1. AlₓGa₁₋ₓAs (x = 0.3125)/GaAs₁₋ₓPₓ (x = 0.375) heterojunction on a (001) GaAs substrate: HSE06+SOC electron barrier from the first layer into the second -0.0411 eV, hole barrier from the first layer into the second -0.0713 eV, calculated first layer's gap 1.72 eV, calculated second layer's gap 1.61 eV
2. palladium (111) deposited on yttrium fluoride (010) (β-YF3 type): r²SCAN+rVV10 with HSE06 band edges electron barrier 4.35 eV
3. P-3m1 Ag2BaS2(0001) on Pm-3m SrTiO3(110): r²SCAN+rVV10 work of separation 0.620 J/m², shortest distance across 2.27 Å, interface dipole 0.183 eV
4. P63/mmc Ti(0001) on C2/m Ni3Sn4(100): r²SCAN+rVV10 shortest distance across 2.38 Å
5. sodium sulfide (110) covered by titanium nitride (100), coincidence cell 2: r²SCAN+rVV10 (remark: this method failed a lab check: work of separation) work of separation 0.483 J/m²
6. Er₂MgSi₂(100) slab (P4/mbm): r2SCAN work function 3.94 eV
7. Gd₃BiO₃ (001) covered by strontium yttrium oxide (100): r²SCAN+rVV10 work of separation 1.15 J/m², shortest distance across 2.27 Å, interface dipole -1.68 eV
8. C2/c SrGa4O7(100) on P42/mnm TiO2(100): r²SCAN+rVV10 work of separation 1.39 J/m², shortest distance across 1.87 Å, interface dipole 0.729 eV
9. dinickel boride (I4/mcm): r2SCAN bulk modulus 277 GPa; vs experiment: bulk modulus 236.8 GPa (powder, high-pressure X-ray diffraction)
10. CaCd₂As₂ (0001) covered by RbDyS₂ (101̄1), coincidence cell 2: r²SCAN+rVV10 work of separation 0.457 J/m², shortest distance across 2.64 Å, interface dipole -1.98 eV
11. Pbcn Mo2C(010) on Pnma TiSi(210): r²SCAN+rVV10 work of separation 4.21 J/m², shortest distance across 2.11 Å, contact potential -0.136 eV
12. Ti5Te8 (C2/m), (010) surface: r2SCAN surface energy 0.39 J/m²
13. barium oxide (100) covered by titanium monosilicide (110): r²SCAN+rVV10 (remark: this method failed a lab check: work of separation) work of separation 1.27 J/m²
14. titanium (0001) covered by gadolinium antimonide (100), coincidence cell 2: r²SCAN+rVV10 work of separation 2.39 J/m², shortest distance across 2.74 Å, contact potential -0.591 eV
15. cubic cadmium selenide (100) covered by strontium disulfide (001): r²SCAN+rVV10 work of separation 1.52 J/m², shortest distance across 2.52 Å, interface dipole 0.315 eV
16. Mn₃CoSi₄ (R3): r2SCAN formation energy -0.34 eV per atom